Formula  Symmetry  Case  lab value  Functional  Remark  Result
D0a Ni3Mo  -  -  volume = 11.90 Å³/atom (diffraction)  PBEsol  -  volume 11.4 Å³ per atom
ThS  Fm-3m  -  bulk modulus = 145 GPa (powder, isothermal, static compression)  LDA  -  bulk modulus 137 GPa
Cd2SnO4  Pbam  -  -  r2SCAN  -  shear modulus (Hill average) 52.63 GPa; Young's modulus (Hill average) 141.9 GPa; Poisson's ratio (Hill average) 0.348; longitudinal speed of sound in a polycrystal 5.475 km/s; transverse speed of sound in a polycrystal 2.640 km/s
Al5CuRh4  P4/mmm  +1.2% equibiaxial strain in (001)  -  r2SCAN  -  energy relative to the unstrained cell 3.929 meV/atom; mean in-plane stress, positive in tension 3.928 GPa
WTaO5  C2/c  -  -  SevenNet-0 (machine-learned potential)  without LO-TO splitting  highest zone-center phonon 932 cm⁻¹
Al4Rh3Pt  Im-3m  -  -  r2SCAN  doubtful: the cell is unstable against strain in DFT  elastic constant C11 174.8 GPa; elastic constant C12 230.2 GPa; elastic constant C44 115.0 GPa
C8H16N2O8S2  P-1  uniaxial ε_[001] = -1.5%, ε⊥ = 0  -  r2SCAN+D3(BJ)  doubtful  hole mass (harmonic mean over directions) 7.654 m_e
Al3Ga4As7  P1  -  -  GFN1-xTB (tight binding)  -  shear modulus (Hill average) 28.89 GPa; Young's modulus (Hill average) 74.85 GPa; energy relative to the C2 order with 62% unlike pairs 2.108 meV/atom; Poisson's ratio (Hill average) 0.295; Vickers hardness (empirical estimate) 4.363 GPa; longitudinal speed of sound in a polycrystal 4.667 km/s
MnP-type PdSn  -  -  -  PET-OMat-S (machine-learned potential)  -  formation energy -0.52 eV per atom
MnCo3  P-6m2  -  -  SevenNet-0 (machine-learned potential)  without LO-TO splitting  highest zone-center phonon 307 cm⁻¹
SnHg4S5  R-3m  lattice parameters set to Pb4SnS5 values  -  r2SCAN  -  mean distance to the nearest neighbour 2.733 Å; mean distance from the Hg site to its 6 nearest neighbours 3.060 Å
BiLa2Te  Cmme  +1.5% equibiaxial strain in (001)  -  HSE06  -  density of states within about 0.4 eV of the Fermi level 0.408 states/eV per atom; energy relative to the unstrained cell 4.817 meV/atom; mean in-plane stress, positive in tension 1.432 GPa
Ga2ZnCo9  P4/mmm  -1.5% equibiaxial strain in (001)  -  CHGNet 0.3.0 (machine-learned potential)  -  volume 11.3 Å³ per atom
Ag4MoTe4  I-42m  -  -  r2SCAN  -  magnetic moment 0.22 μB per atom
Ba2AgSbO6  I4/m  +2.4% uniaxial strain along [001]  -  SCAN0  -  theoretical smallest direct gap 3.212 eV
AlY2La3O9  P3m1  -  -  PBEsol  doubtful  hole mass (harmonic mean over directions) 3.904 m_e